Simulation summary

Within DFT-PBEsol, In3Cu5O4 (space group C2, No. 5) is found to have a cell volume per atom of 16 A^3/atom.
Within DFT (LDA), InSb3SeTe5 (space group Cm, No. 8) is found to have a cell volume per atom of 30 A^3/atom.
InCuSnBi (space group P3m1, No. 156) was studied in MACE-MPA-0 (machine-learned potential), where its cell volume per atom equals 26 A^3/atom.
Within DFT-PBE, InBP2 (space group P-4m2) (+3% biaxial strain in the (001) plane) is found to have a cell volume per atom of 19 A^3/atom.
Within SevenNet-l3i5 (machine-learned potential), TiRu2Ag (space group Fm-3m) is found to have a cell volume per atom of 15 A^3/atom.
Within RPBE, anatase (TiO2) (-2% equibiaxial strain in (110)) is found to have a cell volume per atom of 12 A^3/atom. As measured, unstrained TiO2 (I41/amd) has a volume of 11.37 Å³/atom (298 K, diffraction).
theta-Ni2Si (space group P63/mmc, No. 194) (at 10 GPa) was studied in PET-OMat-S (machine-learned potential), where its cell volume per atom equals 10 A^3/atom. In experiments on Ni2Si (P63/mmc) at ambient pressure, the volume is 10.22 Å³/atom (diffraction).
Within rev-vdW-DF2, 1T-HfSe2 is found to have a cell volume per atom of 25 A^3/atom.
Within DFT-PBE, CoPt4Ni3Si8 (space group Pm, No. 6) is found to have a cell volume per atom of 14 A^3/atom.
InTiO3 (space group Pm-3m) was studied in MACE-MPA-0 (machine-learned potential), where its cell volume per atom equals 12 A^3/atom.
Within GFN1-xTB (tight binding), WMo2S6 (space group P3m1, No. 156) (ε_[11-20] = -1%, uniaxial) (remark: doubtful: it relaxed to a cell whose proportions differ from the given one's by over 8%) is found to have a cell volume per atom of 17 A^3/atom.
RbCoCrF6 (space group C2/m, No. 12) was studied in PBE+U, where its cell volume per atom equals 16 A^3/atom.